DFT results

EuGe2-type CaSi2 (P-3m1); LDA; computed energy band gap: 0.00 eV; vs experimental value: CaSi2 (3-layer polytype, R-3m): band gap = 0 eV (metallic, no gap)
AgCu2PS4 (I-42m); HSE06; computed energy band gap: 2.54 eV
hexagonal Co3 Mo2 Ni1 (No. 187); HSE12; computed energy band gap: 0.00 eV
Sr2Al3Ga5S14 (P1); HSE06; computed energy band gap: 3.11 eV
Ag2Cu4AsPS8 (Pm); HSE06; computed energy band gap: 1.81 eV
BaAuO2 (C2/m); PBEsol; computed energy band gap: 0.00 eV
delafossite PdCoO$_2$, biaxially strained by +0.8% in the (10$\bar{1}$0) plane; HSE06; computed energy band gap: 0.00 eV; vs experimental value: unstrained PdCoO2 (delafossite, R-3m): band gap = 0 eV (metallic, no gap)
GaAl2As2Bi (Cm); HSE06; computed energy band gap: 0.85 eV
monoclinic O7 Sb2 Zn2 (No. 15), same cell size and shape as Zn$_2$V$_2$O$_7$; HSE06; computed energy band gap: 2.66 eV
monoclinic Ag1 Br3 Pb1 (No. 6); HSE06; computed energy band gap: 3.40 eV
rhombohedral N2 O2 Pt1 (No. 166); rev-vdW-DF2; computed energy band gap: 1.56 eV
monoclinic Au2 Cu2 In1 (No. 12); HSE06; computed energy band gap: 0.00 eV